First-principles data

When AuN2 [Fmmm] (on the lattice of AuO2) is calculated with r2SCAN+rVV10, the mean nearest-neighbour distance is 1.978 Å and the mean bond length between the N site and its 2 nearest neighbours is 1.978 Å.
We ran PBEsol+U on MgZnSeTe [Pmm2] (+1.5% biaxial strain in the (001) plane) (remark: without LO-TO splitting) and found that its highest-frequency Γ mode without LO–TO splitting is 278 cm^-1.
We ran HSEsol on SrHfSb2Te2 [P4mm] and found that its calculated bandgap energy is 0.00 eV.
We ran PBE+D3(BJ) on HfZrSnTe6 [P3m1] and found that its density of electronic states g(E) within roughly 0.2 eV on either side of the Fermi level is 0.347 states/eV per atom.
When Si2GeO6 [C2] is calculated with hybrid DFT (HSE06), the calculated lowest direct band-gap energy E_dir is 6.880 eV.
We ran LDA+U on PbTi2SnO6 [P4/mmm] (at 12 GPa) and found that its cell volume per atom is 11.3 A^3/atom.
We ran MACE-MPA-0 (machine-learned potential) on EuGe2-type CaSi2 (remark: without LO-TO splitting) and found that its highest-frequency Γ mode without LO–TO splitting is 388 cm^-1. Measurements on CaSi2 (layered Zintl phase, R-3m) find a highest zone-centre phonon of 415 cm⁻¹ (powder, Raman spectroscopy).
We ran DFT-PBEsol on ordered Zr0.25Ti0.75O2 [Immm] and found that its mh* (harmonic average over directions) is 2.343 m0.
When PdPtNi2 [R-3m] is calculated with DFT-PBE, the net magnetic moment μ is 0.50 μ_B/atom.
When ε-Ag3Sn [Pmmn] is calculated with rSCAN, the cell volume per atom is 18.7 A^3/atom. Experimentally, it has a volume of 18.49 Å³/atom (diffraction).
When ordered In1.5Ga0.5S3 [R3] (-1.5% biaxial strain in the (0001) plane) is calculated with PBEsol+D3(BJ), the mh* (harmonic average over directions) is 0.614 m0.
When wurtzite AlSb is calculated with WC (remark: without LO-TO splitting), the highest-frequency Γ mode without LO–TO splitting is 323 cm^-1. Measurements on AlSb (F-43m) find a highest zone-centre phonon of 319 cm⁻¹ (infrared reststrahlen reflectivity).
When ZrPtGe2 [Pmn21] (+3.6% biaxial strain in the (010) plane) is calculated with PET-MAD-S 1.6 (machine-learned potential), the cell volume per atom is 18.6 A^3/atom.
We ran DFT-PBEsol on GdNiO3 [Pm-3m] (at 3 GPa) and found that its net magnetic moment μ is 1.40 μ_B/atom. In experiments on GdNiO3 (Pnma) at ambient pressure, the saturation moment per atom is 1.5 μB (powder, in a saturating field, 2 K, magnetization to 14 T).
When Ag5AuIn2 [C222] (-0.8% uniaxial strain along [010]) is calculated with DFT-PBEsol (remark: doubtful), the E_strained − E_unstrained is 0.195 meV/atom.
When AgInSn [Cm] (-2% biaxial strain in the (010) plane) is calculated with revPBE, the calculated bandgap energy is 0.00 eV.
We ran rVV10 on SnO [Pmn21] (+2.4% biaxial strain in the (010) plane) and found that its E_strained − E_unstrained is 4.435 meV/atom and its average in-plane normal stress (+ tensile, − compressive) is 1.411 GPa.
When a sheet of Bi2BrICl4 (+0.5% biaxial strain in its plane) is calculated with HSE06@PBE, the calculated lowest direct band-gap energy E_dir is 3.959 eV.
We ran DFT-PBEsol on SrAgNiAs2 [I-4m2] and found that its lowest zone-center optical phonon frequency (negative if imaginary) is 35.33 cm^-1.
When CsRbAu2 [P4/mmm] is calculated with PET-OMat-S (machine-learned potential), the formation enthalpy is -0.32 eV atom⁻¹.
When AuInCl4 [C2/m] is calculated with B3LYP, the calculated lowest direct band-gap energy E_dir is 2.257 eV.
When MnFe3B4 [Pm] is calculated with DFT-PBE, the cell volume per atom is 8.1 A^3/atom.
We ran DFT-PBE on an ultrathin sheet of TeMoO6 (+1.5% biaxial strain in its plane) and found that its density of electronic states g(E) within roughly 0.2 eV on either side of the Fermi level is 0.250 states/eV per atom, its E_strained − E_unstrained is 3.335 meV/atom and its mean normal membrane stress (tension positive) is 1.769 N/m.
When GaSc3AlN5 [Cm] is calculated with DFT (r2SCAN), the cell volume per atom is 10.5 A^3/atom.